Formula  Space group  observed  Functional  Result
La2O2(SeO3)  Cmc21, no. 36  -  r²SCAN  density ρ 5.62 g/cm3; atomization energy per atom 5.82 eV per atom
A-site-ordered perovskite LaCu3Fe4O12  -  -  r2SCAN+U  theoretical lowest direct bandgap 1.04 eV
Rb2NaLiTe2  Pccm, no. 49  -  r2SCAN+rVV10  density ρ 3.68 g/cm3; energy above the lowest-energy combination of other phases 8 meV/atom; atomization energy per atom 2.79 eV per atom
GdMg  P4/mmm, no. 123  GdMg (CsCl type, Pm-3m): density 5.442 g/cm³ (powder, 302 K, X-ray diffraction)  r2SCAN+rVV10  density ρ 5.40 g/cm3; energy above the lowest-energy combination of other phases -11 meV/atom; atomization energy per atom 3.14 eV per atom; density of states at the Fermi level 0.72 per eV per atom
Zr8N5  Pm, no. 6  -  r²SCAN  density ρ 6.86 g/cm3; energy above the lowest-energy combination of other phases 29 meV/atom; atomization energy per atom 6.87 eV per atom; density of states at the Fermi level 0.30 per eV per atom
Mn2Ga5  P4/mbm  volume 15.19 Å³/atom (293 K, diffraction)  GGA-PBE  V/N 15.0 Å³ per atom
ThZrSb  P4/nmm, no. 129  -  r2SCAN+rVV10  G 40 GPa; Young's modulus 107 GPa
Cu3PdNbS4  P-42m, no. 111  -  GGA-PBE  theoretical band gap 0.91 eV